- Hg3S4Tl2 in No. 15, start: r²SCAN: GW (G0W0@r2SCAN) computed band gap 2.5 eV; vs measured: optical gap 2.05 eV (at an unstated temperature)
- thallium(I) phosphate (Tl3PO4) in No. 173: DD-RSH-CAM with spin-orbit coupling computed excess of the least direct gap over the band gap by DD-RSH-CAM 0.41 eV
- AgGaSiTe4 in No. 82: a fit to the RPA's screening (on r2SCAN's bands) inverse range of the screening 1.16 Å⁻¹
- Al2NiZr5 in No. 140: r2SCAN+rVV10, from the Fermi surface mean plasma frequency 2.63 eV
- β-cobalt oxyhydroxide: r2SCAN+U energy of formation -1.2 eV/atom
- LiNbO3-type FeGaO3 in R3c: r2SCAN+U density 5.81 g/cm³, energy above competing phases 28 meV/atom; vs measured: FeGaO3 (Pna21): density 5330 kg/m³
- AuCu3-type YTl3 in Pm-3m: r²SCAN width of the hyperbolic range of photon energy 0.00 eV, chroma C* 6, lightness L* 88, redness a* -1, yellowness b* 6, least plasma energy over polarisations 6.52 eV
- BaHfS3 in Pnma: r2SCAN+rVV10 energy of formation -2.2 eV/atom
- Cs2GeI6Sn in No. 38: r2SCAN+rVV10 density 4.54 g/cm³, energy above competing phases 20 meV/atom, cohesive energy 2.76 eV/atom
- K2LiO4V in No. 82: r²SCAN (remark: without LO-TO splitting) top optical phonon 847 cm-1
- Zn4TeS3 in I-42m: HSE06 computed band gap 2.7 eV
- Y3Ag3Hg2 in P-62m: LDA net moment 0.0 μB/atom
- B2Ir5Mg2Zn in No. 127: r²SCAN density 14.15 g/cm³, energy above competing phases -56 meV/atom, cohesive energy 5.79 eV/atom, states at Fermi level 0.30 per eV per atom
- ZnC2 in P-3m1: r2SCAN+rVV10 density 4.34 g/cm³, cohesive energy 5.64 eV/atom, states at Fermi level 0.09 per eV per atom
- B2CsO6Sb in No. 148: HSE06 computed least direct gap 5.96 eV, density 4.25 g/cm³
- Be2Br3Cl2Cs in No. 5: r2SCAN+rVV10 density 3.52 g/cm³, cohesive energy 3.57 eV/atom
- LaRuSn in Pnma: r2SCAN, from the Fermi surface mean plasma frequency 2.58 eV
- HfTe in P-6m2: r²SCAN energy of formation -0.8 eV/atom
- rubidium tribromide (RbBr3) in No. 123: r2SCAN+rVV10 energy of formation -0.9 eV/atom; vs measured: RbBr3 (Pnma): formation enthalpy -100 kcal/mol (298 K)
- CNb2S MAX phase: LDA depth of absorption at 30.4 nm by TDDFT 7.5 nm, depth of absorption at 58.4 nm by TDDFT 7.9 nm, reflectance at 30.4 nm by TDDFT 3.7 %, reflectance at 58.4 nm by TDDFT 27.2 %
- BaNa4O3 in No. 166: HSE06 computed least direct gap 4.06 eV
- NbO10P3 in No. 2: r²SCAN (remark: without LO-TO splitting) top optical phonon 1365 cm-1
- Ag2Nb3S6Te in No. 38: r²SCAN least plasma energy over polarisations 1.75 eV, share of sunlight that a flat surface absorbs 64 %, plasmonic quality −ε1/ε2 at 633 nm 0.00, reflectance at 633 nm 38 %, transmittance of daylight through a film 10 nm thick 37 %, contrast of the reflectance between polarisations at 633 nm 11 points
- Mg3OSi in No. 221: HSE06 volume 15 Å³/atom
- Cu2GaInS4 in No. 121: r²SCAN computed band gap 0.6 eV
- LiMg2ScSi2 in No. 115: r2SCAN+rVV10 net moment 0.0 μB/atom
- F4GaTl in No. 15: HSE06 volume 15 Å³/atom
- Sr2ZnMoO6 in I4/m: r2SCAN, of the electrons alone, at long wavelengths refractive index 2.200, birefringence 0.001
- HoNaO4Ti in No. 113, temperature: 300: r²SCAN lattice thermal conductivity along c at 300 K by the Boltzmann equation in r2SCAN 1.21 W/(m K)
- Be2CuGaSe4 in No. 82: r²SCAN mean electron mass 0.33 m_e
- CsLaO2 in P63/mmc: r2SCAN, harmonic lowest optical phonon at Γ (negative if imaginary) by r2SCAN 33 cm⁻¹, highest phonon at Γ without the LO shift by r2SCAN 431 cm⁻¹, lowest phonon among the waves that double the cell (negative if imaginary) by r2SCAN 19 cm⁻¹, most imaginary phonon (negative, or 0 if there is none) by r2SCAN 0 cm⁻¹, top of the phonon spectrum by r2SCAN 459 cm⁻¹, mean phonon frequency by r2SCAN 192 cm⁻¹
- rubidium hexaiodotellurate (Rb2TeI6) in No. 225: a fit to the RPA's screening (on r2SCAN's bands) inverse range of the screening 1.09 Å⁻¹